We ran HSE06 on HfZrTi2O8 (space group Pmm2) and found that its computed smallest direct gap is 3.742 eV.
When ordered Sn0.5Ge0.5 (space group Imm2) is calculated with MACE-MPA-0 (machine-learned potential), the formation energy is 0.06 eV per atom.
When WS3 (tungsten trisulphide) (space group Pm-3m) is calculated with r2SCAN, the density of states at the Fermi level is 0.601 states/eV per atom.
When CdSnSe2 (space group P-6m2) (at 6 GPa) is calculated with r2SCAN+rVV10, the change in volume is -20.12 %.
We ran TASK on MnNiP2S6 (space group C2) and found that its net magnetic moment is 0.30 μB per atom.
When rock-salt lead(II) telluride is calculated with PET-MAD-S 1.6 (machine-learned potential), the longitudinal speed of sound in a polycrystal is 2.877 km/s, the transverse speed of sound in a polycrystal is 1.595 km/s and the elastic Debye temperature is 161.5 K. As measured, it has a longitudinal speed of sound of 2910 m/s, or 2.91 km/s (rock-salt, ultrasonic), a transverse speed of sound of 1600 m/s (NaCl type) and a Debye temperature of 135.2 K (rocksalt, overall value, powder X-ray diffraction).
When ordered Sn0.5Ge0.5O2 (space group P21/c) is calculated with PBEsol, the computed smallest direct gap is 1.027 eV.
We ran r2SCAN on La2IrIn8 (space group P4/mmm) and found that its volume is 25.3 Å³ per atom. Experimentally, it has a volume of 24.79 Å³/atom (293 K, diffraction).